{"compound": "A7 P", "space_group": "R-3m", "system": "-1% uniaxial strain along [1-100]", "method": "r2SCAN+D3(BJ)", "volume [Å³ per atom]": 15.4, "observed": "unstrained P (Cmce): volume 19.03 Å³/atom (293 K, diffraction)"}
{"compound": "C7H9N", "space_group": "C2/c", "system": "at 1.5 GPa", "method": "r2SCAN+D3(BJ)", "volume [Å³ per atom]": 7.9, "observed": "C7H9N (C2/c) at ambient pressure: volume 9.41 Å³/atom (150 K, diffraction)"}
{"compound": "SnGe₃Pb₆", "space_group": "I4̄m2", "method": "r²SCAN", "volume [Å³ per atom]": 35.3}
{"compound": "Cd₃Mg₂Te₅", "space_group": "R3m", "method": "r²SCAN", "volume [Å³ per atom]": 34.6}
{"compound": "Ca₂HgO₂Br₂", "space_group": "C2/m", "method": "GGA-PBEsol", "volume [Å³ per atom]": 20.7}
{"compound": "Cu5PS4Cl2", "space_group": "Amm2", "method": "GGA-PBEsol", "volume [Å³ per atom]": 16.6}
{"compound": "TaMoRuIr5", "space_group": "Pmm2", "method": "r²SCAN", "volume [Å³ per atom]": 14.6}
{"compound": "MnRu₂Zn", "space_group": "R3̄m", "method": "GGA-PBEsol", "volume [Å³ per atom]": 12.8}
{"compound": "In₃SnBi", "space_group": "P2₁/m", "method": "MACE-MPA-0 (machine-learned potential)", "remark": "doubtful: it relaxed to a cell whose proportions differ from the given one's by over 8%", "volume [Å³ per atom]": 28.8}
{"compound": "Ba₃CaRu₂Se₉", "space_group": "P3̄m1", "method": "r²SCAN", "volume [Å³ per atom]": 27.0}
{"compound": "LaCuGe", "space_group": "P6̄m2", "system": "+0.75% biaxial strain parallel to (0001)", "method": "SCAN", "volume [Å³ per atom]": 21.8}
{"compound": "La2Cu2Mg", "space_group": "Immm", "method": "GGA-PBEsol", "volume [Å³ per atom]": 23.0, "observed": "La2Cu2Mg (P4/mbm): volume 24.86 Å³/atom (diffraction)"}
{"compound": "BaMg2AsBi", "space_group": "P3m1", "system": "Cm order with 50% unlike pairs", "method": "GGA-PBEsol", "volume [Å³ per atom]": 29.9}
{"compound": "MnF2", "space_group": "I4/mmm", "method": "HISS", "volume [Å³ per atom]": 11.5, "observed": "MnF2 (P42/mnm): volume 13.11 Å³/atom (diffraction)"}
{"compound": "RuO4", "space_group": "I-42m", "method": "PET-OMat-S+D3(BJ) (machine-learned potential)", "volume [Å³ per atom]": 15.8}
{"compound": "Cs₂TlBr₃", "space_group": "Immm", "method": "vdW-DF2", "volume [Å³ per atom]": 46.4}
{"compound": "RuC4O4", "space_group": "Ibam", "method": "rev-vdW-DF2", "volume [Å³ per atom]": 15.3, "observed": "RuC4O4 (P21/c): volume 15.91 Å³/atom (diffraction)"}
{"compound": "Hg3STe2", "space_group": "P3m1", "method": "r²SCAN", "volume [Å³ per atom]": 32.4}
{"compound": "Ga₃BN₃P", "space_group": "Cm", "system": "at 3 gigapascals", "method": "r²SCAN", "volume [Å³ per atom]": 11.6}
{"compound": "CrHg₃", "space_group": "I4/mmm", "method": "GGA-PBEsol", "remark": "not the ground state", "volume [Å³ per atom]": 20.1}
{"compound": "SnGe₁₁", "space_group": "C222", "method": "SevenNet-0 (machine-learned potential)", "volume [Å³ per atom]": 24.8}
{"compound": "Cu₂Au₃Sn", "space_group": "Cmmm", "method": "GGA-PBEsol", "volume [Å³ per atom]": 16.1}
{"compound": "CuS", "space_group": "C2/m", "method": "r²SCAN", "volume [Å³ per atom]": 15.6, "observed": "CuS (P63/mmc): volume 17.01 Å³/atom (diffraction)"}
{"compound": "ZrMo₂CrN₄", "space_group": "P3m1", "method": "MACE-MPA-0 (machine-learned potential)", "volume [Å³ per atom]": 10.3}
{"compound": "CO2", "space_group": "P42/mnm", "method": "PBEsol+D3", "volume [Å³ per atom]": 13.1, "observed": "CO2 (Pa-3): volume 14.82 Å³/atom (150 K, diffraction)"}
{"compound": "Pd₆AuLi", "space_group": "P4/mmm", "method": "PET-MAD-S 1.6 (machine-learned potential)", "volume [Å³ per atom]": 15.0}
{"compound": "Mo₃Co₃Cu", "space_group": "R3m", "system": "at 8 gigapascals", "method": "SevenNet-0 (machine-learned potential)", "volume [Å³ per atom]": 12.9}
{"compound": "VPt₄Si₅", "space_group": "P3m1", "system": "+1.6% biaxial strain parallel to (0001)", "method": "PET-OMat-S (machine-learned potential)", "volume [Å³ per atom]": 16.7}
{"compound": "AsCl₃", "space_group": "R3̄", "system": "at 6 gigapascals", "method": "rev-vdW-DF2", "volume [Å³ per atom]": 21.3}
{"compound": "Cd₄MgHgSe₄Te₂", "space_group": "Pmm2", "method": "optB88-vdW", "volume [Å³ per atom]": 32.0}
{"compound": "RbKCdO₂", "space_group": "I4mm", "method": "r²SCAN", "volume [Å³ per atom]": 23.0}
{"compound": "Mg₂Sc₆O", "space_group": "Fm3̄m", "system": "-4.5% biaxial strain parallel to (110)", "method": "SCAN+rVV10", "volume [Å³ per atom]": 19.4}